Calculated properties

* MnAu$_{4}$ in I4/m: DFT-PBEsol net moment 0.81 μB per atom [expt.: saturation moment per atom 0.83 μB (Ni4Mo type, 0 K, ordered state)]
* La2Al2Se3S in Pm: mTASK calculated band gap 1.58 eV
* SrCa2P2 in P-3m1: DFT-PBEsol volume 27.7 Å³ per atom
* fluorite-type PtIn$_{2}$, biaxial ε$_{∥}$ = -1.2%, (111) plane: BLYP volume 23.9 Å³ per atom [expt.: unstrained PtIn2 (Fm-3m): volume 21.48 Å³/atom (diffraction)]